First-principles data

When NaRbO (F-43m, no. 216) is calculated with PBEsol, the mean atomic volume is 20.3 Å^3/atom.
When WPt2 (Immm) (+1% biaxial strain in the (001) plane) is calculated with r²SCAN+D3(BJ)-ATM, the mean atomic volume is 15.3 Å^3/atom.
When Pt2ZrS2Te4 (P3m1, no. 156) is calculated with r²SCAN+rVV10, the mean atomic volume is 24.2 Å^3/atom.
We ran WC on LiAu2Sn (Fm-3m) and found that its mean atomic volume is 17.9 Å^3/atom.
We ran r²SCAN on SnLi2K2Te4 (Fmm2, no. 42) ((001) in-plane biaxial strain of +1.2%) and found that its mean atomic volume is 32.9 Å^3/atom.
When SnS3 (P4/mmm, no. 123) is calculated with r²SCAN, the mean atomic volume is 20.6 Å^3/atom.
When MgScCu4 (F-43m) is calculated with r²SCAN-L, the mean atomic volume is 14.5 Å^3/atom.
When AuS2 (Pa-3) is calculated with r²SCAN, the mean atomic volume is 19.6 Å^3/atom.
We ran r²SCAN on Ga2Al2P3As (P3m1, no. 156) and found that its mean atomic volume is 21.0 Å^3/atom.
When Ga2In2P3Sb (Cmm2, no. 35) is calculated with optB88-vdW, the mean atomic volume is 26.1 Å^3/atom.
When PtIr2Sc4 (R-3m, no. 166) is calculated with MACE-MPA-0 (machine-learned potential), the mean atomic volume is 19.1 Å^3/atom.
When ordered Mg0.75Zn1.25Ge (P-43m, no. 215) is calculated with r²SCAN+D3(BJ)-ATM, the mean atomic volume is 18.6 Å^3/atom.
We ran SevenNet-0 (machine-learned potential) on La2Ba2O2Se2S (C2/m, no. 12) and found that its mean atomic volume is 27.7 Å^3/atom.
We ran Stillinger-Weber (force field) on Zn3CdSeTe3 (R3m, no. 160) and found that its mean atomic volume is 28.2 Å^3/atom.
In the lab, unstrained SrRuO3 (Pnma) shows a volume of 12.08 Å³/atom (diffraction). We ran PBEsol on SRO (SrRuO3) (I4/mcm, no. 140) ((110) in-plane biaxial strain of -0.5%) and found that its mean atomic volume is 11.8 Å^3/atom.
When TiHf2Te6 (P-3m1, no. 164) is calculated with HSE06+D3(BJ), the mean atomic volume is 26.8 Å^3/atom.